First-principles data

We ran rVV10 on NbWZr2S8 (space group P3m1, No. 156) and found that its V/N is 21.1 Å³/atom.
We ran hybrid DFT (HSE06) on BeHgGe2P4 (space group Ama2, No. 40) and found that its V/N is 19.7 Å³/atom.
We ran rev-vdW-DF2 on NbSBr2 (space group C2, No. 5) and found that its V/N is 26.0 Å³/atom.
When TiNiPb (space group Cmcm, No. 63) is calculated with PET-OMat-S (machine-learned potential), the V/N is 16.9 Å³/atom.
We ran DFT (PBEsol) on Ti8NiCu3 (space group P4/mmm, No. 123) and found that its V/N is 14.7 Å³/atom.
We ran DFT (r2SCAN) on Hg4Ag5 (space group I4/mmm, No. 139) and found that its V/N is 19.6 Å³/atom.
When La6GeTe3S2 (space group C2/m, No. 12) (uniaxial strain ε = +1.2% along [010]) is calculated with PET-OMat-S (machine-learned potential), the V/N is 30.7 Å³/atom.
When Bi2Sb4SeTe8 (space group P3m1, No. 156) is calculated with HSE06+D3, the V/N is 32.3 Å³/atom.
When AgCuAu3Sn3 (space group P3m1) (-3% biaxial strain in the (10-10) plane) is calculated with DFT (r2SCAN), the V/N is 21.0 Å³/atom.
When Ta2CrPd9 (space group P4/mmm, No. 123) is calculated with SevenNet-l3i5 (machine-learned potential), the V/N is 15.5 Å³/atom.
We ran r2SCAN+rVV10 on Mg2MnCl6 (space group C2/m, No. 12) (collinear AFM, moments changing sign from one (110) plane to the next) and found that its V/N is 22.0 Å³/atom.
We ran hybrid DFT (HSE06) on CdNi2 (space group Pnma, No. 62) (remark: doubtful: the cell isn't fully relaxed) and found that its V/N is 14.4 Å³/atom.
When Ti3CrSi4 (space group R-3m, No. 166) is calculated with DFT (PBEsol), the V/N is 14.3 Å³/atom.
We ran HSE06+D3(BJ) on C3F6 (space group P-1, No. 2) (at 2 GPa) and found that its V/N is 11.5 Å³/atom.
When Sn3Zn3SeTe5 (space group P2/m, No. 10) is calculated with DFT (LDA), the V/N is 25.7 Å³/atom.
We ran MACE-MPA-0 (machine-learned potential) on HgZn6Te7 (space group I-4m2, No. 119) and found that its V/N is 30.8 Å³/atom.
We ran rSCAN on HfTiGe2O8 (space group I-4) and found that its V/N is 9.9 Å³/atom.
We ran MACE-MPA-0 (machine-learned potential) on Pb3TaTi2O9 (space group P-3m1, No. 164) and found that its V/N is 13.0 Å³/atom.
When MgCd3Se3Te (space group Pmm2, No. 25) (+0.5% (001) biaxial strain) is calculated with SOGGA, the V/N is 23.0 Å³/atom.
When SrTaB4 (space group P6/mmm, No. 191) is calculated with DFT (PBEsol), the V/N is 10.9 Å³/atom.
As measured, NpSn3 (Pm-3m) has a volume of 24.77 Å³/atom (diffraction). When NpSn3 (space group P4/mmm, No. 123) is calculated with PET-OMat-S (machine-learned potential), the V/N is 25.3 Å³/atom.
We ran DFT (PBEsol) on Ni3Sb4 (space group C2/m, No. 12) (at 7.5 GPa) and found that its V/N is 17.2 Å³/atom.
When GeSnO3 (space group R3m, No. 160) is calculated with MACE-MPA-0 (machine-learned potential), the V/N is 14.4 Å³/atom.
We ran PET-OMat-S (machine-learned potential) on InAlNAs (space group R3m, No. 160) and found that its V/N is 19.0 Å³/atom.